{"formula": "Bi2S3", "sg": "R-3c", "measured": "Bi2S3 (bismuthinite, Pnma): density = 6.8 g/cm³", "xc": "PBEsol", "density ρ [g cm⁻³]": 6.282, "mean NN distance [angstrom]": 2.786, "unit-cell edge length a [angstrom]": 7.123, "c-axis length [angstrom]": 18.56, "⟨d⟩ from the S site to its 8 NNs [angstrom]": 3.238}
{"formula": "GePtSi", "sg": "P4/nmm", "xc": "SevenNet-0 (machine-learned potential)", "lowest zone-centre optic mode frequency (negative when imaginary) [1/cm]": 77.31}
{"formula": "ordered SnS1.5Se0.5", "sg": "Imm2", "xc": "r²SCAN", "unit-cell edge length a [angstrom]": 7.427, "lattice parameter b [angstrom]": 7.527, "c-axis length [angstrom]": 10.55, "density ρ [g cm⁻³]": 4.648, "mean NN distance [angstrom]": 2.601}
{"formula": "BiO8Sb3", "sg": "C2", "xc": "r²SCAN", "unit-cell edge length a [angstrom]": 12.07, "lattice parameter b [angstrom]": 4.887, "c-axis length [angstrom]": 5.453, "density ρ [g cm⁻³]": 7.490, "mean NN distance [angstrom]": 2.004, "β (conventional cell) [deg]": 104.5}
{"formula": "SSe5Zr3", "sg": "P3m1", "case": "+2% biaxial strain in the (0001) plane", "xc": "GFN1-xTB (tight binding)", "remark": "doubtful: it relaxed to a cell whose proportions differ from the given one's by over 8%", "lowest zone-centre optic mode frequency (negative when imaginary) [1/cm]": 19.47}
{"formula": "alpha-AlLiO2", "sg": "R-3m", "xc": "LDA", "calculated energy gap [eV]": 6.76}
{"formula": "Bi3SbSc6Te2", "sg": "C2", "xc": "HSE06", "atomic volume [A^3/atom]": 26.0}
{"formula": "CsLi2Sb", "sg": "Pmmn", "xc": "rMS-RPBEl", "remark": "doubtful: the cell isn't fully relaxed", "atomic volume [A^3/atom]": 34.0}
{"formula": "ordered Sn0.8Ge0.2Se", "sg": "I4", "xc": "SOGGA11", "remark": "doubtful: the gap is so narrow that the bands may be inverted", "direction-averaged hole mass m_h (harmonic mean) [mₑ]": 0.110}
{"formula": "AlAs2Ga3GeSe", "sg": "Cm", "xc": "PBEsol", "transverse elastic wave velocity in the polycrystal [km/s]": 2.754, "elastic-constant Debye temperature T_D [K]": 319.6}
{"formula": "GeHf2", "sg": "I4/mcm", "case": "-3% biaxial strain in the (001) plane", "xc": "rev-vdW-DF2", "atomic volume [A^3/atom]": 18.6}
{"formula": "BeMg3STe3", "sg": "R3m", "xc": "r²SCAN", "average electron effective mass [mₑ]": 0.28}
{"formula": "InOSe2Y", "sg": "P4/nmm", "xc": "r²SCAN", "remark": "without LO-TO splitting", "highest optical phonon frequency at Γ [1/cm]": 490}
{"formula": "Co2GaTi3", "sg": "P4/mmm", "xc": "r²SCAN", "density ρ [g cm⁻³]": 6.651, "mean NN distance [angstrom]": 2.587, "unit-cell edge length a [angstrom]": 2.818, "c-axis length [angstrom]": 10.42, "⟨d⟩ from the Co site to its 8 NNs [angstrom]": 2.554}
{"formula": "zinc blende MgSe", "sg": "F-43m", "case": "+1.2% biaxial strain in the (111) plane", "xc": "PBEsol", "atomic volume [A^3/atom]": 26.5}
{"formula": "CSiTi2", "sg": "P4/mmm", "case": "+0.5% uniaxial strain along [100]", "xc": "LDA", "remark": "without LO-TO splitting", "highest optical phonon frequency at Γ [1/cm]": 562}
{"formula": "BrFSn", "sg": "C2/m", "case": "at 2 GPa", "xc": "rVV10", "c-axis length [angstrom]": 7.569, "density ρ [g cm⁻³]": 5.675, "mean NN distance [angstrom]": 2.723, "min. Sn–1NN distance [angstrom]": 2.513, "first-shell Sn bond distance (max.) [angstrom]": 2.513}
{"formula": "AgNi4Sn", "sg": "F-43m", "xc": "r²SCAN", "remark": "without LO-TO splitting", "highest optical phonon frequency at Γ [1/cm]": 351}
{"formula": "Al6Cu2Pt3Ru", "sg": "I4mm", "xc": "HISS", "atomic volume [A^3/atom]": 13.6}
{"formula": "zinc-blende CdTe", "sg": "F-43m", "case": "+2.25% shear strain between [001] and [110]", "xc": "PBEsol", "energy relative to the unstrained structure [meV/atom]": 1.071, "stress in shear [GPa]": 0.446}
{"formula": "AuKSe2Zn", "sg": "Cmme", "xc": "PBEsol", "atomic volume [A^3/atom]": 26.0}
{"formula": "Ir3Nb", "sg": "Pm-3m", "case": "+3% uniaxial strain along [110], other dimensions held", "xc": "rev-vdW-DF2", "near-Fermi-level density of states (DOS, window half-width ≈ 0.2 eV) [states/eV per atom]": 0.433, "mean Fermi speed [10⁵ m/s]": 5.755, "energy relative to the unstrained structure [meV/atom]": 24.00, "axial stress under uniaxial loading (tensile positive) [GPa]": 16.43}
{"formula": "Cu3FrS2", "sg": "P-3m1", "xc": "PET-MAD-S 1.6 (machine-learned potential)", "remark": "doubtful: it relaxed to a cell whose proportions differ from the given one's by over 8%", "lowest zone-centre optic mode frequency (negative when imaginary) [1/cm]": 45.73}
{"formula": "Bi2O6Se", "sg": "Ccce", "xc": "MACE-MPA-0 (machine-learned potential)", "Hill-averaged shear modulus G_H [GPa]": 41.62, "VRH-averaged elastic modulus E [GPa]": 113.2, "polycrystalline Poisson's ratio ν (Hill average)": 0.360, "longitudinal sound speed in the polycrystalline material [km/s]": 5.011, "transverse elastic wave velocity in the polycrystal [km/s]": 2.341, "elastic-constant Debye temperature T_D [K]": 322.5}
{"formula": "O2SrTeZr", "sg": "P4mm", "xc": "WC", "atomic volume [A^3/atom]": 20.9}
{"formula": "zinc blende SZn", "sg": "F-43m", "measured": "volume = 19.09 Å³/atom (diffraction)", "xc": "PBEsol", "atomic volume [A^3/atom]": 19.2}
{"formula": "ordered Hf0.5Zr0.5Cl2", "sg": "Pm", "xc": "HSE06+D3", "Γ-point frequency of the computational cell's topmost phonon branch [1/cm]": 344.4, "energy of mixing ΔE_mix (reference states: ZrCl2 and HfCl2, both in space group R3m) [meV/atom]": 0.365}
{"formula": "BGa2InP4", "sg": "R3m", "case": "+1% biaxial strain in the (0001) plane", "xc": "PET-OMat-S (machine-learned potential)", "remark": "without LO-TO splitting", "highest optical phonon frequency at Γ [1/cm]": 707}
{"formula": "Al2Ga2InSb5", "sg": "Cm", "xc": "r²SCAN", "density ρ [g cm⁻³]": 5.030, "mean NN distance [angstrom]": 2.678, "unit-cell edge length a [angstrom]": 22.91, "lattice parameter b [angstrom]": 4.409, "c-axis length [angstrom]": 6.230, "β (conventional cell) [deg]": 105.8}
{"formula": "Cl4CsRb2Tl", "sg": "I4/mmm", "xc": "PET-OMat-S+D3(BJ) (machine-learned potential)", "ΔH_f [eV atom⁻¹]": -1.96}
{"formula": "In2NbRh4Ta3", "sg": "Amm2", "case": "+0.8% biaxial strain in the (010) plane", "xc": "PBEsol", "lowest zone-centre optic mode frequency (negative when imaginary) [1/cm]": 71.52}
{"formula": "AlCa2Pd3", "sg": "R-3m", "xc": "MACE-MPA-0 (machine-learned potential)", "c44 [GPa]": 25.50, "polycrystalline Poisson's ratio ν (Hill average)": 0.303, "longitudinal sound speed in the polycrystalline material [km/s]": 4.601, "transverse elastic wave velocity in the polycrystal [km/s]": 2.448, "elastic-constant Debye temperature T_D [K]": 303.3}